DFT results

[r2SCAN] Hf4IrAs [P4/mcc, tetragonal]: field gradient Vzz (Hf) = 10.8 ×10²¹ V/m², field gradient's asymmetry (Hf) = 0.52, quadrupole coupling size (Hf) = 877 MHz, highest NQR line (Hf) = 183 MHz, field gradient Vzz (As) = 15.9 ×10²¹ V/m², field gradient's asymmetry (As) = 0.00
[r2SCAN+U] CuCoAlO4 [P4122, tetragonal]: energy of formation = -1.88 eV/atom
[r2SCAN+rVV10] Rb2Nb3Cl9 [C2/m]: computed band gap = 1.19 eV
[HSE06] K2CeI6 [R-3, rhombohedral]: computed least direct gap = 2.06 eV, computed band gap with spin-orbit coupling = 1.73 eV, computed least direct gap with spin-orbit coupling = 1.88 eV
[r2SCAN] Ta2Co3Ru3 [Pmmm]: sizes of spin moments (with spin-orbit coupling, Co) = 1.42 μB
[r2SCAN] Y8Ge3AsS4 [R-3m, rhombohedral]: band centre from the Fermi level (filled shells, As 4s) = -11.06 eV, electrons per atom (filled shells, As 4p) = 4.0, band centre from the Fermi level (filled shells, As 4p) = -2.91 eV, electrons per atom (filled shells, S 3p) = 4.7, band centre from the Fermi level (filled shells, S 3p) = -4.75 eV
[r2SCAN+rVV10] C6H8N10S2Zn [P-1, triclinic]: volume = 11.4 Å³/atom; vs lab value: volume 12.25 Å³/atom (295 K, diffraction)
[r2SCAN] U2Ta3Ge4 [Pnma, orthorhombic]: states at the Fermi level per eV per atom of its element (U 6d) = 0.24, states at the Fermi level per eV per atom of its element (U 5f) = 1.60, states at the Fermi level per eV per atom of its element (Ta 5d) = 0.42, states at the Fermi level per eV per atom of its element (Ge 4s) = 0.007, states at the Fermi level per eV per atom of its element (Ge 4p) = 0.079